## TiZrC<sub>2</sub> (space group R-3m, no. 166)
DFT (PBEsol) results
E<sub>f</sub>: -0.87 eV per atom

## LiSbSe2, S substituting for Se (6-fold site) in a sheet, 1 in 16
PBE+D3(BJ) results
VBM depth below vacuum: 4.53 eV

## (11-20) In<sub>3</sub>NPAs surface (space group P3m1, no. 156), 6.0 Å thin film
DFT (PBE) results
VBM depth below vacuum: 5.02 eV

## MoTaN<sub>2</sub> (space group P6<sub>3</sub>/mmc, no. 194), neutral Vac<sub>N</sub> center, calculated in a cell of 32 atoms
DFT (r2SCAN) results
mean outward NN displacement Δr around the defect: 0.041 angstrom
largest atomic shift in the host crystal: 0.099 angstrom

## wurtzite ZnSe (space group P6<sub>3</sub>mc, no. 186), neutral Vac<sub>Se</sub> center, Se-rich case, periodic cell with 36 atoms
DFT (PBE) results
formation energy: 3.49 eV

## InSb3Se4TeS, sheet
PET-OMAD-S (machine-learned potential) results
E<sub>mix</sub> (reference: InSb<sub>3</sub>Se<sub>4</sub>Te<sub>2</sub> and InSb<sub>3</sub>Se<sub>4</sub>S<sub>2</sub> sheets of the same type): 22.83 meV atom⁻¹

## ScLuSi<sub>2</sub>O<sub>7</sub> (space group C2, no. 5)
DFT (PBEsol) results
atomic volume: 12.0 Å^3/atom

## AlGa<sub>5</sub>SiAs<sub>5</sub> (space group R3, no. 146), dopants close together
DFT (PBE) results
unit-cell parameter a: 6.955 angstrom
unit-cell edge length c: 40.41 angstrom
shortest Si–Si distance: 4.015 angstrom

## Ta2W2Mo (space group Cm)
DFT (PBEsol) results
atomic volume: 16.3 Å^3/atom

## Ge3Si3N8 (space group R3), neutral Si vacancy, 28-atom cell
DFT (PBEsol) results
mean outward NN displacement Δr around the defect: 0.149 angstrom
largest atomic shift in the host crystal: 0.278 angstrom

## Mo<sub>2</sub>W<sub>2</sub>S<sub>5</sub>Se<sub>3</sub> (space group Cm, no. 8), In<sub>Mo</sub> center (next to 5 S and 1 Se), 1 in every 4 substituted
DFT (PBE) results
remark: doubtful
total spin moment per cell: 0.000 Bohr magnetons
largest single-site spin moment (m<sub>max</sub>): 0.000 Bohr magnetons

## ZrSeTe (space group P3m1, no. 156), two-dimensional crystal, 2L
LDA (VWN) results
N(E) within ~0.2 eV of E<sub>F</sub>: 0.264 states/eV per atom

## SnCu<sub>2</sub>Ag (space group P2<sub>1</sub>/m, no. 11)
PET-OMAD-S (machine-learned potential) results
E<sub>f</sub>: 0.01 eV per atom

## (11-20) Al<sub>4</sub>P<sub>2</sub>AsSb surface (space group R3m, no. 160), 6.0 Å thin film
PBE+D3(BJ) results
electron affinity: 5.13 eV

## (010) PdPtSi<sub>2</sub> surface (space group P2<sub>1</sub>/m, no. 11), 5.3 Å thin film
rev-vdW-DF2 results
N(E) within ~0.2 eV of E<sub>F</sub>: 0.388 states/eV per atom

## beta-Sn (space group I41/amd), (100) surface, 11.9 Å film
DFT (LDA) results
WF: 4.43 eV
expt.: work function = 4.4 eV ((100) face)

## β-Nb<sub>2</sub>N
DFT (PBE) results
E<sub>f</sub>: -0.99 eV per atom
expt.: formation enthalpy = -255.6 kJ/mol (298.15 K, combustion bomb calorimetry)

## InBi<sub>4</sub>SbTe<sub>9</sub> (space group Cm, no. 8), two-dimensional crystal, layer number N = 1
PBE+D3(BJ) results
E<sub>f</sub>: -0.12 eV per atom

## (010) Pt<sub>2</sub>GeSi surface (space group P2<sub>1</sub>/m, no. 11), 7.4 Å thin film
DFT (LDA) results
calculated band gap: 0.00 eV

## (100) Pb<sub>4</sub>Pt surface (space group P4/nbm, no. 125), 10.0 Å thin film
DFT (r2SCAN) results
N(E) within ~0.2 eV of E<sub>F</sub>: 0.469 states/eV per atom

## (11-20) Ba<sub>2</sub>PCl surface (space group R-3m, no. 166), 4.6 Å thin film
DFT (LDA) results
calculated minimum direct band gap: 1.222 eV

## NbCoTe2, Ni substituting for Co in a sheet, 1 in 8
DFT (PBE) results
remark: doubtful: it includes the strain energy of another functional's geometry
energy of substitution: -0.55 eV

## SrSnO3 (space group R-3), In substituting for Sn, 1 in 6
DFT (PBEsol) results
total spin moment per cell: 1 Bohr magnetons
largest single-site spin moment (m<sub>max</sub>): 0.133 Bohr magnetons

## Al<sub>2</sub>GaInO<sub>6</sub> (space group R3, no. 146), neutral In<sub>Ga</sub> center, 40-atom cell, μ<sub>i</sub> = μ<sub>i</sub>(pure element)
PET-MAD-S 1.6 (machine-learned potential) results
formation energy: 0.97 eV